{"compound": "lithium tetraselenophosphate (Li₃PSe₄)", "space_group": "I-42m", "method": "mBJ", "remark": "doubtful", "CBM effective mass [m₀]": 1.45}
{"compound": "Ge4S2TeSe", "space_group": "Pm", "system": "1 + 1 superlattice", "method": "PBEsol", "formation enthalpy [eV atom⁻¹]": -0.2}
{"compound": "ordered Hf₀.₅Ti₀.₅SiO₄", "space_group": "Cmmm", "system": "1:1 superlattice", "method": "AM05", "V/N [Å3/atom]": 10}
{"compound": "ordered Ta₀.₅Nb₀.₅MoS₄", "space_group": "Pm", "system": "1:1 superlattice", "method": "GFN1-xTB (tight binding)", "bulk modulus K [GPa]": 57}
{"compound": "VAsBr", "system": "atomically thin sheet, parallel bilayer, As-on-Br stacking", "method": "PBE+D3(BJ)", "remark": "doubtful", "work function φ [eV]": 4.1}
{"compound": "TaSTe", "system": "sheet, two layers, turned 180°, S over Te", "method": "PBEsol", "density of states within about 0.2 eV of the Fermi energy [states/eV per atom]": 0.769}
{"compound": "Co₂Sb₂PS", "space_group": "Pm", "method": "PET-OMat-S (machine-learned potential)", "bulk modulus K [GPa]": 119}
{"compound": "ordered GaAl₀.₅In₀.₅NAs", "space_group": "P3m1", "system": "1:1 superlattice", "method": "WC", "formation enthalpy [eV atom⁻¹]": 0.0}
{"compound": "Zn6SSe5", "space_group": "Cm", "method": "PBE", "CBM effective mass [m₀]": 0.10}
{"compound": "ZrSnSe₂S₂", "space_group": "Cmm2", "system": "2:2 superlattice", "method": "PBEsol", "formation enthalpy [eV atom⁻¹]": -0.8}
{"compound": "cobalt ditelluride (CoTe₂)", "system": "atomically thin sheet, bilayer, 180° twist, Te on top of Co", "method": "rev-vdW-DF2", "lattice constant a [angstrom]": 3.667, "mean nearest-neighbor separation [angstrom]": 2.537, "thickness excluding van der Waals radii [angstrom]": 8.632, "centre-to-centre interlayer spacing [angstrom]": 5.808}
{"compound": "ordered Rb₀.₅K₀.₅Cl", "space_group": "P4/mmm", "system": "3:3 superlattice", "method": "PET-OMAD-S (machine-learned potential)", "Hill shear modulus [GPa]": 10.65, "VRH Young's modulus [GPa]": 27.23, "polycrystalline Poisson's ratio ν (Hill average)": 0.278, "v_L (polycrystal) [km/s]": 3.442, "isotropic aggregate V_S [km/s]": 1.909, "Debye temperature derived from elastic moduli [K]": 209.1, "measured": "Rb0.5K0.5Cl (alloy, rock salt, Fm-3m): shear modulus = 8.34 GPa (300 K, Hill average from single-crystal constants, resonance), Poisson's ratio = 0.288 (300 K, Hill average from single-crystal constants, resonance), longitudinal speed of sound = 3.393 km/s (300 K, Hill average from single-crystal constants, resonance), transverse speed of sound = 1.851 km/s (300 K, Hill average from single-crystal constants, resonance), Debye temperature = 191 K (300 K, from elastic constants, Hill average from single-crystal constants, resonance)"}
{"compound": "CoPd", "space_group": "P-3m1", "system": "3:3 superlattice", "method": "PBE", "mean ρ_0 × λ over crystal directions [10⁻¹⁶ Ω m²]": 7.232, "in-plane ρ_0 × λ (⊥ c) [10⁻¹⁶ Ω m²]": 5.808, "ρλ along the c-axis [10⁻¹⁶ Ω m²]": 14.19}
{"compound": "plumbous bromide (PbBr₂)", "space_group": "P4₂/mnm", "method": "GW (G₀W₀@LDA)", "theoretical bandgap energy [eV]": 3.8, "measured": "PbBr2 (Pnma): optical gap = 3.93 eV (8 K, two-photon excitation spectroscopy)"}
{"compound": "ordered Hf₁.₅Zr₁.₅CN", "space_group": "R3", "system": "2:2 superlattice", "method": "PBEsol", "density of states within about 0.4 eV of the Fermi energy [states/eV per atom]": 0.576}
{"compound": "LaYAl₂O₆", "space_group": "R-3", "system": "2:2 superlattice", "method": "PBEsol", "volumetric mass density [g/cm³]": 6.012, "mean nearest-neighbor separation [angstrom]": 1.984, "lattice constant a [angstrom]": 5.309, "c [angstrom]": 25.65, "mean separation ⟨d⟩ between lanthanum and its 12 closest neighbors [angstrom]": 2.670, "mean separation ⟨d⟩ between yttrium and its 12 closest neighbors [angstrom]": 2.635}